DFT results

Cu4Zn3Ga2 (R-3m, rhombohedral)
functional: r2SCAN
volume: 13.6 Å³ per atom

KCa3Pd8 (R3m, rhombohedral)
functional: r2SCAN
volume: 19.0 Å³ per atom

LuYGa6 (P63/mmc, hexagonal)
functional: r2SCAN
volume: 18.6 Å³ per atom

ordered HgTe0.8S0.2 (P3m1, trigonal)
functional: r2SCAN+rVV10
volume: 32.9 Å³ per atom

SmCuAl (P-62m)
functional: r2SCAN
volume: 19.8 Å³ per atom

Zn2BeO3 (Imm2)
functional: HSE06
volume: 10.0 Å³ per atom

AsN9 (P21/c)
functional: HSE06
volume: 18.4 Å³ per atom

NbFeGe (Ima2, orthorhombic), ISPIN = 1
functional: r2SCAN
volume: 14.0 Å³ per atom

MnP-type platinum monogermanide
functional: r2SCAN
volume: 16.4 Å³ per atom
observed: volume = 16.08 Å³/atom (diffraction)

Cd2OSe (I-42d, tetragonal)
functional: r2SCAN
volume: 21.6 Å³ per atom

Sc6Sn2O (P-3m1)
functional: r2SCAN
volume: 19.9 Å³ per atom

Mo3B2 (P4/mbm, tetragonal)
functional: r2SCAN
volume: 11.4 Å³ per atom

N-niobia
functional: r2SCAN+rVV10
volume: 14.0 Å³ per atom
observed: Nb2O5 (C2/c): volume = 11.91 Å³/atom (diffraction)

HfTe3 (P21/m)
functional: optB86b-vdW
volume: 28.7 Å³ per atom

Heusler Pd2MnAl (Fm-3m, cubic)
functional: r2SCAN
volume: 14.5 Å³ per atom

Si2Se (Ama2)
functional: r2SCAN
volume: 21.8 Å³ per atom